* Al4Te3 in R-3m: DFT-PBEsol formation energy from the elements -0.12 eV/atom
* TaCrN2 in P3m1: DFT-PBE (remark: doubtful) maximum site-projected spin moment 1.645 μB
* Hf3Nb2C5 in R-3m: MACE-MPA-0 (machine-learned potential) C44 206.7 GPa, polycrystalline Poisson's ratio ν (Hill average) 0.232, longitudinal acoustic velocity (polycrystalline average) 7.165 km/s, polycrystalline shear wave velocity 4.232 km/s, Debye temperature from elastic constants 608.4 K
* Ni4GeSi3 in Pm: MACE-MPA-0 (machine-learned potential) incompressibility 157 GPa
* SnSb2S2Te2, sheet: HSE06@PBE (remark: doubtful) electron affinity 4.75 eV
* PrCo7O12 in Immm: PBE+U lattice parameter a 7.201 Å, b 7.202 Å, lattice parameter c 7.221 Å
* Ca2SSe in P-6m2: DFT-PBE Hill shear modulus 13.04 GPa, VRH Young's modulus 35.34 GPa
* MnFeNi2 in Pmmm, -3.6% (001) biaxial strain, out-of-plane dimension fixed: MEAM (force field) elastic strain energy 42.68 meV atom⁻¹, mean biaxial stress (tension positive) -17.98 GPa
* ferroelectric LiTaO3 in R3c, +2.4% biaxial strain in the (11-20) plane, other dimensions held: DFT-PBEsol mean nearest-neighbor separation 1.945 Å, longest O–neighbour distance in the first coordination sphere 2.303 Å
* CoCu in P-6m2, uniaxially strained by +2% along [11-20], zero transverse strain: DFT (LDA) magnetization M 0.80 μ_B/atom
* Sr3SbCl3 in Pm-3m: DFT-PBE m_h* (harmonic average over directions) 0.339 m_0
* Ti4InAlC2 in P-6m2, +3% biaxial strain in the (0001) plane: DFT-PBEsol strain perpendicular to the (0001) plane -1.321 %
* KAu5 in P6/mmm: PET-OMat-S (machine-learned potential) average volume per atom 22.2 Å³/atom; vs lab value: volume = 20.75 Å³/atom (diffraction)
* SrSc2TiO6 in R32: hybrid DFT (HSE06) calculated minimum direct energy gap 3.616 eV
* HfTi3O8 in C2/m, +3% strain applied along the [010] axis: DFT-PBEsol (remark: doubtful) effective mass of electrons 0.92 m_0
* Si4GeC3 in P-43m: MACE-MPA-0 (machine-learned potential) average volume per atom 12.8 Å³/atom
* α-anhydrous magnesium chloride: PBE+D3(BJ) lowest q = 0 optical phonon frequency ν_opt (minus sign if imaginary) 156.7 cm⁻¹, mean high-frequency relative permittivity 2.877, long-wavelength index of refraction (isotropic average) 1.696, birefringence (n_e − n_o) -0.074; vs lab value: refractive index = 1.675 (at 589 nm)
* Ba2SrTi3O9 in P4mm, +1.5% biaxial strain in the (100) plane: DFT-PBE effective mass of electrons 0.66 m_0
* PbAs2S2Te2 in R-3m: rVV10 lowest q = 0 optical phonon frequency ν_opt (minus sign if imaginary) 30.55 cm⁻¹
* AgIn5S8 in F-43m, biaxially strained by +1% in the (001) plane: PW91 calculated electronic band gap 0.00 eV; vs lab value: unstrained AgIn5S8 (Fd-3m): band gap = 1.8 eV (300 K)
* CsTlI3 in Pm-3m: SevenNet-0 (machine-learned potential) formation energy from the elements -1.01 eV/atom
* Fe3PtNi in P4mm: PET-OMat-S (machine-learned potential) (remark: without LO-TO splitting) highest optical phonon frequency at Γ 274 cm⁻¹
* MnFe in P4/mmm, -4.5% biaxial strain in the (100) plane, other dimensions held: DFT-PBEsol (remark: doubtful) mean nearest-neighbor separation 2.316 Å, distance from manganese to the closest atom in its first coordination shell 2.316 Å, longest Mn–neighbour distance in the first coordination sphere 2.425 Å
* Gd5CuBi3 in P-62m: PBE+U lattice parameter a 9.442 Å, lattice parameter c 6.562 Å